Computed values

Experimentally, KCrF3 (C2/m) has a volume of 14.55 Å³/atom (diffraction). r2SCAN+U predicts that KCrF3 [C2/m, #12] has a cell volume per atom of 14.6 Å3/atom. r2SCAN gives AgPb2 [I4/mcm] (no spin) a cell volume per atom of 26.1 Å3/atom. r2SCAN gives LaPt2Be2 [I4/mmm] (no spin) a cell volume per atom of 16.8 Å3/atom. r2SCAN predicts that Fe2Zn5 [C2/m] has a cell volume per atom of 13.2 Å3/atom. r2SCAN predicts that Mg7In2 [C2/m] has a cell volume per atom of 22.3 Å3/atom. r2SCAN predicts that ThRhSi3 [I4mm, #107] has a cell volume per atom of 17.6 Å3/atom. r2SCAN predicts that Ti6PdGe [Pm-3, #200] has a cell volume per atom of 16.0 Å3/atom. r2SCAN gives β1-Mg3In a cell volume per atom of 22.2 Å3/atom. r2SCAN gives YNi6Si4 [P-6m2, #187] a cell volume per atom of 12.4 Å3/atom. r2SCAN predicts that Hf8C3N4 [C2/m] has a cell volume per atom of 12.7 Å3/atom. r2SCAN predicts that Th2Al3Si [Pmm2, #25] has a cell volume per atom of 22.6 Å3/atom. r2SCAN gives RbCdBr3 [Pnma, #62] a cell volume per atom of 32.0 Å3/atom.